According to GGA-PBE, Hf5Fe2O13 (space group P2/m, #10) has a volume of 13.6 Å³/atom.
According to HSE, TlGaSe2 (space group I-4m2) has a calculated lowest direct bandgap of 1.68 eV.
Measurements on Ni2O3 (phase not stated) find a formation enthalpy of -489.5 kJ/mol. At the r²SCANh level, dinickel trioxide (Ni2O3) (space group R-3, #148) shows a ΔH_f of -1.17 eV/atom.
According to r²SCAN, Tl3Y (space group P6_3/mmc, #194) has a density ρ of 10.92 g/cc, a formation energy with respect to competing phases of 64 meV/atom, an E_coh of 2.83 eV/atom and an electronic DOS g(E_F) of 0.43 per eV per atom.
According to r²SCAN, Li4MnOCl4 (space group P-3m1) has a magnetic moment of 0.00 μB/atom.
According to r²SCAN+U, Li4Cr3Mo5O16 (space group Cm) has a ΔH_f of -2.15 eV/atom.
At the r²SCAN level, HfSnB2O6 (space group R-3, #148) shows a density ρ of 5.72 g/cc, a formation energy with respect to competing phases of 66 meV/atom and an E_coh of 6.55 eV/atom.
According to HSE, ZrSiS4 (space group I-42m, #121) has a calculated band gap of 1.97 eV.
According to HSE06 with spin-orbit coupling, LiZnN (space group F-43m) has a ΔE_g (smallest vertical gap minus band gap, HSE06 with SOC) of 0.00 eV and a SOC-induced band gap narrowing (HSE06) of 0.01 eV.
At the r²SCAN+U level, NbCo3O6 (space group R3, #146) shows a ΔH_f of -1.83 eV/atom.
According to r²SCAN, AgRhF6 (space group P-1) has a density ρ of 5.01 g/cc, a formation energy with respect to competing phases of -64 meV/atom and an E_coh of 3.29 eV/atom.
At the r²SCAN+rVV10 level, H3O10MgS3F3 (space group R3, #146) shows a density ρ of 2.14 g/cc and an E_coh of 4.15 eV/atom.
According to r²SCAN, MnZn3S4 (space group P3m1, #156) has a density ρ of 3.93 g/cc, a formation energy with respect to competing phases of 8 meV/atom and an E_coh of 3.44 eV/atom.
At the r²SCAN level, NiHf2As2 (space group P6_3/mmc, #194) shows a density ρ of 11.05 g/cc, a formation energy with respect to competing phases of -2 meV/atom, an E_coh of 5.59 eV/atom and an electronic DOS g(E_F) of 0.13 per eV per atom.
According to r²SCAN, AlCa2SbO6 (space group P2_1/c, #14) has a ΔH_f of -2.80 eV/atom.
According to GGA-PBE, Cr3C (space group Pnma) has a magnetic moment of 0.00 μB/atom.
According to r²SCAN, CsF2 (space group Pa-3, #205) has a density ρ of 3.48 g/cc and an E_coh of 2.78 eV/atom.
Measurements on Cs2SnCl6 (Fm-3m) find an optical gap of 4.39 eV (powder, UV-vis absorption edge). According to HSE, vacancy-ordered double perovskite Cs2SnCl6 (space group Fm-3m) has a calculated band gap of 4.04 eV.
According to r²SCAN, Be2CrTi (space group P4/mmm, #123) has a ΔH_f of 0.01 eV/atom.
At the r²SCAN level, EuH3 (space group Fm-3m) shows a maximum on-site magnetic moment of 6.26 Bohr magnetons, a spontaneous magnetization of 0.00 T, a spin polarization ratio at the Fermi energy (absolute value) of 0.0 % and an energy of the lowest non-ferromagnetic order relative to the ferromagnetic state of -5 meV per magnetic atom.
Experimentally, NaBF4 (Cmcm) has a density of 2.47 g/cm³ (293.15 K). At the GGA-PBE level, sodium fluoborate (NaBF4) (space group P3_121, #152) shows a density ρ of 2.34 g/cc, a formation energy with respect to competing phases of 14 meV/atom and an E_coh of 4.93 eV/atom.
At the r²SCAN level, Fe2GdB2 (space group I4/mmm, #139) shows a ΔH_f of -0.30 eV/atom.
According to r²SCAN, BiTaO3Se (space group P21/m) has a magnetic moment of 0.00 μB/atom.
According to r²SCAN, Sn3V3CsSb2 (space group P3m1, #156) has a magnetic moment of 0.00 μB/atom.